When MoLiO₂ (space group #141) is calculated with r2SCAN+U, the net spin moment is 0.0 μB per atom.

We ran optB86b-vdW on HgI₂ (space group #194) and found that its atomic volume is 36 A^3/atom. Experimentally, HgI2 (P42/nmc) has a volume of 39.46 Å³/atom (diffraction).

When LiBAs (space group #164) is calculated with r2SCAN, the atomic volume is 14 A^3/atom.

When Au₄Ag₃Pd₅ (space group #25) is calculated with r2SCAN, the atomic volume is 16 A^3/atom.